cubic ordered Hf0.75Ti0.25N (space group Pm-3m) by MACE-MPA-0 (machine-learned potential) => volume per atom 11.2 A^3/atom
tetragonal CaCoMnP2 (space group I-4m2) by DFT-PBEsol => volume per atom 14.1 A^3/atom
rhombohedral Ge3Si11 (space group R3m), +0.5% uniaxial strain along [0001] by DFT-PBEsol => volume per atom 20.6 A^3/atom
orthorhombic CsF3Pb (space group Amm2) by SevenNet-0 (machine-learned potential) => volume per atom 23.1 A^3/atom; vs experiment: CsF3Pb (Pm-3m): volume = 21.77 Å³/atom (diffraction)
orthorhombic ordered InP0.25As0.75 (space group Cmm2), +3.6% biaxial strain in the (100) plane by DFT (LDA) => volume per atom 28.2 A^3/atom
cubic HgP4Pb3V (space group P-43m), at 6 GPa by PET-MAD-S 1.6 (machine-learned potential) => volume per atom 24.8 A^3/atom
tetragonal AsGa3Sb2 (space group I-4m2), -1.2% uniaxial strain along [001] by MACE-MPA-0+D3(BJ) (machine-learned potential) => volume per atom 26.6 A^3/atom
orthorhombic GeO8Si2Zr (space group Imm2) by rigid-ion Morse (force field) => volume per atom 9.8 A^3/atom
monoclinic CuInTe2 (space group C2/m), +1% biaxial strain in the (100) plane by MACE-MPA-0 (machine-learned potential) => volume per atom 25.7 A^3/atom; vs experiment: unstrained CuInTe2 (I-42d): volume = 29.33 Å³/atom (diffraction)
orthorhombic Si4TiV (space group F222) by DFT-PBEsol => volume per atom 13.1 A^3/atom
zinc-blende ZnS (space group F-43m), +0.75% biaxial strain in the (110) plane by DFT-PBEsol => volume per atom 19.4 A^3/atom; vs experiment: unstrained ZnS (F-43m): volume = 19.78 Å³/atom (diffraction)
trigonal AuNiSn2 (space group P3m1) by SevenNet-l3i5 (machine-learned potential) => volume per atom 20.3 A^3/atom
orthorhombic IrO8Ru3 (space group Cmmm), +2% biaxial strain in the (010) plane by GFN1-xTB (tight binding) => volume per atom 11.1 A^3/atom
Sn3Si5 (space group Cmm2), +1% uniaxial strain along [100] by DFT-PBEsol => volume per atom 25.0 A^3/atom
CuAsBr4 (space group C2/m), at 1.5 GPa by PBE+D3 => volume per atom 25.0 A^3/atom
ZrTi3O8 (space group Cmmm), -0.8% biaxial strain in the (010) plane by PET-OMat-S (machine-learned potential) => volume per atom 11.1 A^3/atom
Ge2SiC (space group Pmm2), -2% uniaxial strain along [010] by DFT-PBE => volume per atom 16.2 A^3/atom
trigonal AlAsIn2Sb2 (space group P3m1), +1% biaxial strain in the (0001) plane by DFT-r2SCAN => volume per atom 31.5 A^3/atom
monoclinic ordered CdS0.875Se0.125 (space group P2/m) by DFT-r2SCAN => volume per atom 20.7 A^3/atom
tetragonal FeMn (space group P4/mmm), -1.5% biaxial strain in the (100) plane by DFT-PBEsol (remark: doubtful) => volume per atom 9.9 A^3/atom
monoclinic ordered In0.125Al0.875N (space group Pm) by PET-OMAD-S+D3(BJ) (machine-learned potential) => volume per atom 10.8 A^3/atom
trigonal AgI2K (space group P-3m1) by DFT-r2SCAN => volume per atom 35.5 A^3/atom
orthorhombic BKO6Si2 (space group P2_12_12_1), at 3 GPa by r2SCAN+D3(BJ)-ATM => volume per atom 11.6 A^3/atom; vs experiment: BKO6Si2 (P212121) at ambient pressure: volume = 12.23 Å³/atom (diffraction)
trigonal Na2O3Se (space group P321), +0.75% biaxial strain in the (0001) plane by DFT-PBEsol => volume per atom 14.4 A^3/atom; vs experiment: unstrained Na2O3Se (P21/c): volume = 14.03 Å³/atom (293 K, diffraction)
AuSn4 (space group Ccce), -1.2% uniaxial strain along [001] by DFT (LDA) => volume per atom 24.1 A^3/atom; vs experiment: unstrained AuSn4 (Aea2): volume = 24.84 Å³/atom (diffraction)
cubic AgMo3 (space group Pm-3m) by DFT-PBE => volume per atom 16.1 A^3/atom
monoclinic ordered TaWGe1.5Si2.5 (space group Pm) by DFT-r2SCAN => volume per atom 14.5 A^3/atom
hexagonal PSbScTa (space group P-6m2), -1.2% uniaxial strain along [0001] by PET-MAD-S 1.6 (machine-learned potential) => volume per atom 20.0 A^3/atom
hexagonal ordered Ta0.25Nb0.75N (space group P-6m2) by PET-OMAD-S (machine-learned potential) => volume per atom 10.7 A^3/atom
rhombohedral Hf2NiRuSi2 (space group R-3m), at 6 GPa by PET-OMat-S (machine-learned potential) => volume per atom 16.7 A^3/atom
hexagonal ordered Sr0.5Ca0.5Mg2 (space group P6_3mc) by DFT-PBEsol => volume per atom 29.0 A^3/atom
orthorhombic Al2CoNi2Ti (space group Amm2) by EAM (force field) (remark: doubtful: it relaxed to a cell whose proportions differ from the given one's by over 8%) => volume per atom 14.0 A^3/atom